First-principles data

| Formula | Space group | Method | Enthalpy of formation [eV atom⁻¹] | expt. |
|---|---|---|---|---|
| lanthanum copper sulfide (La₅CuS₈) | I4̄ | r2SCAN meta-GGA | -2.18 | - |
| magnesium zirconium indium nitride (MgZr₄InN₂) | P6̄m2 | r2SCAN meta-GGA | -1.10 | - |
| Sc-Ni-Ir-Ga compound Sc₂NiIrGa₄ | Amm2 | r2SCAN meta-GGA | -0.74 | - |
| potassium chromium uranium oxide (KCrUO₆) | P2₁/c | r²SCAN+U | -2.60 | - |
| beryllium oxide (BeO) | P6₃/m | r2SCAN meta-GGA | -2.91 | BeO (P63mc): formation enthalpy -609.4 kJ/mol (298 K, Kubaschewski thermochemical tables) |
| Sr-In-Sn compound Sr₃In₉Sn₂ | Immm | r2SCAN meta-GGA | -0.39 | - |
| CuHPO4 | R-3 | r²SCAN+U | -1.75 | - |
| Pd7As2Se2 | C2/m | r2SCAN meta-GGA | -0.27 | - |
| thallium gold uranium telluride (Tl₂Au₂UTe₄) | C2/m | r²SCAN+rVV10 | -0.48 | - |
| Ca-Ag-Zn compound Ca₂AgZn | P4/mmm | r2SCAN meta-GGA | -0.24 | - |
| W-Fe-Pt compound WFe₄Pt₅ | P4/mmm | r2SCAN meta-GGA | -0.31 | - |
| calcium copper phosphide (CaCu₄P₂) | R3̄m | r2SCAN meta-GGA | -0.48 | - |